r2SCAN predicts that Zn at the Mg position (ZnMg) (next to 6 Mg and 8 Sc) in Mg$_5$Sc$_6$Al (#65) (1-in-15 replacement) has a D(E) averaged from about 0.4 eV below to about 0.4 eV above E$_F$ of 0.870 states/eV per atom.

AM05 gives Au substituting for In in corundum-type In2O3 (R-3c) (1 in 12) (remark: doubtful) a calculated largest gap near E$_F$ of 0.900 eV. When undoped In2O3 (corundum (α), R-3c) is measured, the optical gap is 3.7 eV.

r2SCAN-L gives Co$_5$Pd$_3$ (#38) (remark: doubtful: it includes the strain energy of another functional's geometry) a ΔH$_{mix}$ from the P63/mmc end members Co and Pd of 61.66 meV per atom.

PBEsol gives the (101) surface of Zr4NbGa3 (I4/mcm) (7.0 Å film) a D(E) averaged from about 0.2 eV below to about 0.2 eV above E$_F$ of 1.139 states/eV per atom.

r2SCAN gives a (110)-oriented V$_4$Rh$_5$ surface (#139) (11.3 Å thick) an electron work function of 4.6 eV.

r2SCAN predicts that a neutral vacancy on the Sr sublattice (VSr) (next to 4 Ge, 4 Mg and 1 Si) in ordered SrMgSi$_{0.5}$Ge$_{0.5}$ (#99) (relative to the pure elements, supercell of 24 atoms) has a defect formation energy of 2.7 eV.

PET-OMat-S (machine-learned potential) predicts that a (110)-oriented MgYSc$_4$ surface (#123) (9.4 Å thick) has a surface energy of 0.9 J/m^2.

PBEsol gives In at the Mg position (InMg) in Mg$_2$GdAg (#139) (1-in-16 replacement) a cell parameter a of 4.935 Å, a cell length c of 7.025 Å, an average distance from the impurity site to the 8 nearest atoms of 3.041 Å and a change in average atomic volume of 0.267 %.

BEEF-vdW gives a (101)-oriented ordered Ta$_2$Ge$_{0.5}$Si$_{0.5}$ surface (#124) (7.9 Å thick) a D(E) averaged from about 0.2 eV below to about 0.2 eV above E$_F$ of 0.818 states/eV per atom.

HSE06 predicts that Ti substituting for I (site 2 of 4) in NaAuI4O12 (P1) (1 in 8) has a cell parameter a of 5.725 Å, a b-axis length of 7.054 Å, a cell length c of 7.834 Å, an average distance from the impurity site to the 3 nearest atoms of 1.810 Å and a change in average atomic volume of -3.471 %.

HSE06 predicts that a (110)-oriented Ru$_2$RhNi$_2$Al$_5$ surface (#99) (6.3 Å thick) has a D(E) averaged from about 0.2 eV below to about 0.2 eV above E$_F$ of 0.241 states/eV per atom.

MS-PBEl gives Ag$_2$SnSe$_3$ (#43) (remark: doubtful: the k-points may have missed a band edge, or a crossing of bands) a calculated energy gap between occupied and unoccupied states of 0.040 eV.

HSE06 gives a neutral vacancy on the Ag sublattice (VAg) (2-fold site) in Ag$_3$SbF$_{12}$ (#2) (supercell of 32 atoms) a calculated largest gap near E$_F$ of 1.481 eV, a calculated energy gap between occupied and unoccupied states of 1.481 eV, a net magnetic moment of the simulation cell (spin only) of 1 Bohr magnetons and a highest spin magnetic moment among all atomic sites of 0.674 Bohr magnetons.

SevenNet-l3i5 (machine-learned potential) predicts that Ti$_4$AuAsN$_2$ (#187) (remark: without LO-TO splitting) has a highest optical phonon frequency at Γ of 494 1/cm.

HSE12 predicts that a (010)-oriented Sc$_2$TiRu$_3$Si$_3$ surface (#38) (17.4 Å thick) has a calculated VBM–CBM gap of 0.0 eV.

SevenNet-0 (machine-learned potential) predicts that Zn at the Al position (ZnAl) in TiCu$_3$Al$_2$ (#194) (1-in-12 replacement) has a substitutional energy of 0.3 eV.

r2SCAN predicts that Na at the Ba position (NaBa) (6-fold site) in β-Ba$_2$TiO$_4$ (1-in-8 replacement) has a net magnetic moment of the simulation cell (spin only) of 1 Bohr magnetons and a highest spin magnetic moment among all atomic sites of 0.553 Bohr magnetons.

r2SCAN gives ordered TiTa$_{0.5}$Nb$_{0.5}$Al$_5$Hg (#25) (small pair separation) a shortest Hg–Hg distance of 3.328 Å.

PBEsol gives Zr$_3$Pd$_2$Al (#123) a ΔE$_f$ of -0.6 eV per atom.

r2SCAN predicts that a neutral vacancy on the Ca sublattice (VCa) (3-fold site) in SrCa$_4$Ag$_2$ (#11) (supercell of 28 atoms) (remark: doubtful: the result may have an error that comes from the set-up or the analysis) has an average outward breathing displacement of the defect's nearest neighbours of 0.152 Å.

SCAN predicts that NiSi2 (Fm-3m) has a D(E) averaged from about 0.4 eV below to about 0.4 eV above E$_F$ of 0.267 states/eV per atom.

LDA gives Au at the Pd position (AuPd) in PdSiS$_3$ (#12) (1-in-6 replacement) (remark: doubtful) a net magnetic moment of the simulation cell (spin only) of 0.204 Bohr magnetons and a highest spin magnetic moment among all atomic sites of 0.057 Bohr magnetons.

BEEF-vdW predicts that Ge substituting for Si in Cu2ZnSiS4 (Pmn21) (1 in 4) (remark: doubtful: it includes the strain energy of another functional's geometry) has a substitutional energy of 0.9 eV.

TM gives Pb at the Pt position (PbPt) (site 2 of 2) in Pt$_2$Cu$_4$Al$_9$ (#146) (1-in-4 replacement) (remark: doubtful: it includes the strain energy of another functional's geometry) a substitutional energy of 5.5 eV.

r2SCAN gives a (10$\bar{1}$1)-oriented Au$_2$AgSn$_4$ surface (#166) (7.8 Å thick) (remark: doubtful: the cells may differ in a second way, such as a distortion that only some of them made, so their differences needn't come from the stated change) a surface energy of 0.5 J/m^2.

HSE06 predicts that Ba2ZnBi2 (Ibam) has a V/N of 38 Å³ per atom. In experiments on it, the volume is 36.96 Å³/atom (200 K, diffraction).

WC predicts that Tl at the Al position (TlAl) (site 1 of 3) in Sr$_2$MgAu$_3$Al$_4$ (#21) (1-in-12 replacement) has a D(E) averaged from about 0.4 eV below to about 0.4 eV above E$_F$ of 0.484 states/eV per atom.

PBEsol predicts that a (100)-oriented AgIn$_5$Sb surface (#107) (4.9 Å thick) (remark: doubtful: the cell's symmetry or starting geometry may have kept it from a lower structure) has a slab thickness d between the centres of the outermost atoms of 3.330 Å.

r2SCAN gives a neutral vacancy on the O sublattice (VO) in Cs$_2$OsO$_2$F$_4$ (#12) (supercell of 36 atoms) an average outward breathing displacement of the defect's nearest neighbours of 0.210 Å and a maximum change in position of a host atom of 0.331 Å.

HSE06 predicts that the (110) surface of ScTe (P4/nmm) (8.4 Å film) (remark: doubtful: it includes the strain energy of another functional's geometry) has a surface energy of 0.4 J/m^2.

SCAN+rVV10 predicts that the (110) surface of Pb3SeTe2 (P4/nmm) (9.6 Å film) has a conduction band minimum below the vacuum level of 3.8 eV.

r2SCAN gives InBP2 (R3m) a ΔE$_f$ of 0.0 eV per atom.